Calculated properties

compound & symmetry & case & functional & remark & result & experiment \\
\hline
sodium lanthanum lead oxide NaLaPb2O6 & P4/mmm & - & MACE-MPA-0 (machine-learned potential) & without LO-TO splitting & maximum zone-center phonon frequency (no LO-TO splitting) 600 cm^-1 & - \\
thallium nickel fluoride TlNiF3 & Pm-3m & cell parameters taken from TlPdF3 & hybrid DFT (HSE06) & - & bulk modulus B 43 GPa & - \\
intermetallic Ir3Fe3Cu2 & Cmmm & - & DFT (PBEsol) & - & computed bandgap energy 0.00 eV & - \\
Ga2TeSe2 & P1 & - & DFT (PBEsol) & - & harmonic average of the effective mass of holes over crystal directions 0.265 m_0 & - \\
gallium(III) sulfide (Ga2S3) & I4_1md & under uniaxial strain of +1% in the [001] direction & PET-OMat-S+D3(BJ) (machine-learned potential) & - & average volume per atom 24.1 A^3/atom & unstrained Ga2S3 (Cc): volume 21.34 Å³/atom (294 K, diffraction) \\
Sr2La2ZnW2O12 & R-3 & - & CHGNet 0.3.0 (machine-learned potential) & without LO-TO splitting & maximum zone-center phonon frequency (no LO-TO splitting) 743 cm^-1 & - \\
Zn4S2SeTe & R3m & - & AM05 & - & computed bandgap energy 0.00 eV & - \\
intermetallic SrAg2Pt & Cmcm & - & PET-OMat-S (machine-learned potential) & - & frequency of the lowest Γ-point optical mode (negative values denote imaginary frequencies) 50.21 cm^-1 & - \\
strontium iron oxide Sr2Fe3O5 & Cmmm & collinear AFM, moments changing sign from one (001) plane to the next & DFT (PBEsol) & - & average volume per atom 13.0 A^3/atom & - \\
TaFeNi2 & P4/mmm & - & BEEF-vdW & - & ΔEf -0.21 eV per atom & - \\
mercury tungstate (HgWO4) & Cmcm & - & DFT (PBEsol) & without LO-TO splitting & maximum zone-center phonon frequency (no LO-TO splitting) 899 cm^-1 & HgWO4 (C2/c): highest zone-centre phonon 924 cm⁻¹ (powder, Raman scattering at ambient pressure) \\
calcium hafnium lead oxide CaHfPb2O6 & F-43m & - & DFT (PBEsol) & doubtful: two programs disagree under PBEsol & ΔEf -2.11 eV per atom & - \\
La2NiHfO6 & R-3 & - & DFT (PBEsol) & not the ground state & average volume per atom 12.6 A^3/atom & - \\
Co2Pt7 & P-31m & on the lattice of Rh2Pt7 & MS-PBEl & - & net magnetization 0.64 μ_B/atom & - \\
Li2TeI6 & R-3 & - & HSE06+D3 & - & computed min. direct gap 2.729 eV; harmonic average of the effective mass of holes over crystal directions 1.419 m_0; shear modulus (VRH average) 5.81 GPa; E_VRH 14.47 GPa; single-crystal elastic constant C11 30.07 GPa; single-crystal elastic constant C12 7.61 GPa & - \\
potassium strontium antimonide KSrSb & P6_3/mmc & - & MACE-MPA-0 (machine-learned potential) & without LO-TO splitting & maximum zone-center phonon frequency (no LO-TO splitting) 145 cm^-1 & - \\
BaAg2SiO3Se & Cmm2 & - & hybrid DFT (HSE06) & - & computed bandgap energy 1.34 eV & - \\
half-Heusler HfPtPb & - & - & DFT (PBEsol) & doubtful & ε(0) 23.6 & - \\
ordered SnS0.5Se1.5 & Pmn2_1 & - & r2SCAN+rVV10 & doubtful & average electron effective mass 0.32 m_0 & - \\
intermetallic WCoFe6 & Fmmm & - & DFT (PBEsol) & doubtful & average volume per atom 10.8 A^3/atom & - \\
C4H5NO4Te & P-1 & - & rVV10 & doubtful & harmonic average of the effective mass of holes over crystal directions 4.783 m_0 & - \\
BaFCl & P4/nmm & - & PBE0 & - & computed min. direct gap 7.551 eV & - \\
intermetallic Nb4W2RuCu & R-3m & - & DFT (PBEsol) & - & single-crystal elastic constant C33 364.5 GPa; single-crystal elastic constant C44 77.99 GPa; Poisson's ratio (Hill) 0.339; speed of sound (longitudinal, polycrystalline) 5.377 km/s; polycrystalline transverse sound velocity 2.653 km/s; Debye temperature ΘD from the average sound velocity 352.8 K & - \\
NbSn2S5Se & P3m1 & under uniaxial strain of -0.75% in the [11-20] direction & hybrid DFT (HSE06) & - & density of states within about 0.2 eV of the Fermi energy 0.194 states/eV per atom & - \\